Ga₃Al₂N₃Bi₂ (R3m, rhombohedral) by DFT-PBEsol (remark: doubtful) -> N(E) within ~0.2 eV of EF 0.156 states/eV per atom
Mg₃CdZn₂O₆ (Pm, monoclinic) by DFT-PBEsol -> theoretical min. direct gap 1.173 eV
CoCu (P6̄m2, hexagonal), -2.4% equibiaxial strain in (112̄0) by DFT-PBEsol -> magnetic moment 0.78 μB/atom
CaPb₂ (P6₃/mmc, hexagonal), -3% equibiaxial strain in (0001) by revPBE -> N(E) within ~0.2 eV of EF 0.400 states/eV per atom, energy relative to the unstrained structure 12.66 meV/atom, average of the two in-plane principal stresses (tension taken as positive) -1.070 GPa
α-silicon nitride, +3% equibiaxial strain in (0001) by DFT-PBE -> unit-cell parameter a 8.043 Å, length of lattice vector c 5.576 Å, ρ_calc 2.982 g cm⁻³, avg. NN distance rNN 1.760 Å, shortest N nearest-neighbour distance 1.750 Å, longest N bond length in the first coordination shell 1.787 Å [experiment: unstrained Si3N4 (α, P31c): a = 7.753, c = 5.618 Å (X-ray diffraction), density = 3.19 g/cm³ (powder, X-ray density, X-ray diffraction)]
calcium tellurate (P6₂22, hexagonal) by PW91 -> theoretical energy band gap 2.43 eV
Li₂BiAsO₆ (R3, rhombohedral) by DFT-PBEsol -> conduction-band effective mass 0.47 m_e
rhombohedral antimony (R3̄m, rhombohedral), external pressure of 1 GPa by DFT-PBEsol -> change in cell volume -2.070 %
Zn₃In₂Te₆ (P3m1, trigonal) by PBEsol+D4 -> heat of formation -0.25 eV atom⁻¹
ZrHf₃S₈, 2D form by DFT-PBE -> electron affinity (EA) 5.19 eV
kyanite (Al₂SiO₅), uniaxially strained by +3% along [001] by DFT-PBEsol -> V/N 9.4 Å3/atom [experiment: unstrained Al2SiO5 (P-1): volume = 9.19 Å³/atom (diffraction)]
SiGe (I4̄m2, tetragonal) by DFT-PBE -> N(E) within ~0.2 eV of EF 0.373 states/eV per atom, average electron speed at the Fermi level 13.10 10⁵ m/s
IrMoO₅ (Amm2, orthorhombic), +3.6% equibiaxial strain in (001) by PBE+U -> N(E) within ~0.2 eV of EF 0.328 states/eV per atom
cesium hexachlorotungstate(IV) (Fm3̄m, cubic), lattice fixed to that of Rb₂WCl₆ by PET-MAD-S 1.6 (machine-learned potential) -> longitudinal acoustic velocity (polycrystalline average) 2.772 km/s, transverse wave speed cT in a polycrystalline solid 1.411 km/s, θD from elastic constants 156.8 K
Zr₂Mn₃Ge (Ama2, orthorhombic) by DFT-PBE -> V/N 15.1 Å3/atom
LiSc (P4mm, tetragonal) by PET-OMat-S (machine-learned potential) -> heat of formation 0.11 eV atom⁻¹
Al₂PAs (P4̄m2, tetragonal) by MACE-MPA-0 (machine-learned potential) -> min. optical phonon freq. at Γ (imag. as negative) 126.8 1/cm
B3 aluminum antimonide by PET-MAD-S 1.6 (machine-learned potential) -> heat of formation -0.26 eV atom⁻¹ [experiment: formation enthalpy = -50.4 kJ/mol]
Cu₂InAlO₄ (Imm2, orthorhombic), -3% equibiaxial strain in (100) by DFT-PBEsol -> conduction-band effective mass 0.61 m_e
Rb5Cl3Br2 (Immm), +1% biaxial strain in the (001) plane by MACE-MPA-0 (machine-learned potential) -> energy relative to the unstrained structure 0.501 meV/atom, average of the two in-plane principal stresses (tension taken as positive) 0.204 GPa
insoluble anhydrite (calcium sulphate) by DFT-r2SCAN -> unit-cell parameter a 7.006 Å, unit cell dimension b 6.204 Å, length of lattice vector c 7.011 Å, ρ_calc 2.967 g cm⁻³, avg. NN distance rNN 1.624 Å [experiment: a = 6.998, b = 6.245, c = 7.006 Å (diffraction, on the paper's own axes), density = 2.96 g/cm³ (CaSO4 II (anhydrite))]
Sr₃Nb₂O₈ (R3̄m, rhombohedral) by PET-MAD-S 1.6 (machine-learned potential) -> V/N 15.6 Å3/atom
strontium disilicide (Pnma, orthorhombic) by PET-MAD-S 1.6 (machine-learned potential) -> compression modulus 40 GPa [experiment: SrSi2 (SrSi2 type, P4332): bulk modulus = 50.3 GPa]
Co₂GeSi (Pmn2₁, orthorhombic) by DFT-PBEsol -> magnetic moment 0.13 μB/atom